Calculated properties

KBi2O3Cl (P6mm) by r2SCAN+rVV10 => magnetic moment 0.0 Bohr magnetons per atom
cubic PbHfO3 (Pm-3m) by r²SCAN => magnetic moment 0.0 Bohr magnetons per atom
NaGdO2 (R-3m) by PBE => theoretical density 5.98 g/cm3, signed distance to the hull of all other phases (positive above) 14 meV per atom, cohesive energy 5.46 eV/atom
NaPF6 (P-31c) by r²SCAN => modulus of rigidity 10 GPa, Young's modulus 25 GPa
CsPd5As3 (Cmcm) by r²SCAN => volume 20 Å³ per atom
AgAuF6 (Ia-3), start: HSE06 by G0W0 from HSE06 => lowest direct QP gap from one-shot GW starting from HSE06 2.13 eV, G0W0 offset of the lowest direct gap above the band gap (HSE06 starting point) 0.10 eV
vacancy-ordered double perovskite Rb2SnCl6 by G0W0 from r2SCAN => calculated smallest vertical QP gap minus fundamental QP gap (G₀W₀ without e–h interaction) 0.00 eV
CdBr2 (P-3m1) by HSEsol => magnetic moment 0.0 Bohr magnetons per atom
Na4CuAgAs2 (C2/m) by r²SCAN => magnetic moment 0.0 Bohr magnetons per atom
SrY2O4 (Cmcm) by r2SCAN+U => theoretical density 5.26 g/cm3, signed distance to the hull of all other phases (positive above) 32 meV per atom [lab value: SrY2O4 (Pnma): density = 5.28 g/cm³ (polycrystal, 298 K, 98.8% dense, geometric measurement)]
PrRe2B6 (Immm) by PBE => bulk elastic modulus 256 GPa
Ca2ZnMn3N4 (P3m1) by r2SCAN+rVV10 => maximum local magnetic moment 3.65 μ_B, saturation magnetic polarisation Js 0.00 T, modulus of the electron spin polarization P(EF) 17 %, energy advantage of parallel spin alignment over the best alternative arrangement -519.3 meV per magnetic atom
Ca2Zr3O8 (Pm), without spin polarization by r²SCAN => E_form -3.6 eV/atom
Na2LiNbO4 (P21) by r²SCAN => bulk elastic modulus 37 GPa
YbAuSb (P63mc) by r²SCAN => volume 24 Å³ per atom [lab value: volume = 22.87 Å³/atom (diffraction)]
PdTa2S6 (C2/m) by HSE06+D3 => calculated Eg 0.2 eV [lab value: PdTa2S6 (C2/m): band gap = 0.82 eV (nanostructure, 3 layers)]
TiNbN2 (R3m) by r²SCAN => volume 10 Å³ per atom
CsCu3S2 (C2/m) by r2SCAN+rVV10 => calculated Eg 1.0 eV
KSbF6 (Fm-3m) by PBE => E_form -2.5 eV/atom
Mn2SbN3 (Cmc21) by r²SCAN => maximum local magnetic moment 3.79 μ_B, saturation magnetic polarisation Js 0.00 T, energy advantage of parallel spin alignment over the best alternative arrangement -227 meV per magnetic atom
Th2FeOs3 (P63/mmc) by r²SCAN => magnetic moment 0.0 Bohr magnetons per atom
RbPt4Tl (Cmmm) by r²SCAN => volume 23 Å³ per atom
K4PtTe2 (R-3m) by r2SCAN+rVV10 => volume 38 Å³ per atom
Na3Li3Al2F12 (Ia-3d) by r2SCAN+rVV10 => calculated Eg 8.3 eV
LaNiAsN (P4/nmm) by r²SCAN (remark: the magnetic order is undecided) => maximum local magnetic moment 0.46 μ_B, saturation magnetic polarisation Js 0.08 T, modulus of the electron spin polarization P(EF) 38 %, energy advantage of parallel spin alignment over the best alternative arrangement 0.0 meV per magnetic atom
KZn4TlSb4 (I4) by r²SCAN => theoretical density 6.24 g/cm3, signed distance to the hull of all other phases (positive above) 30 meV per atom, cohesive energy 2.08 eV/atom, DOS at EF 0.49 per eV per atom
Sr3P2S8 (Cm) by r2SCAN+rVV10 => volume 24 Å³ per atom
LiNi2(PO4)2 (Amm2) by r²SCAN => theoretical density 4.09 g/cm3, cohesive energy 5.08 eV/atom, DOS at EF 0.344 per eV per atom
K2PdBi2 (Cmmm) by r2SCAN+rVV10 => volume 32 Å³ per atom
MnCuP (Pnma) by r2SCAN+rVV10 => volume 13 Å³ per atom
ZrPSe (P4/nmm) by r²SCAN => volume 20 Å³ per atom
KLi4Br5 (Cc) by r²SCAN => volume 28 Å³ per atom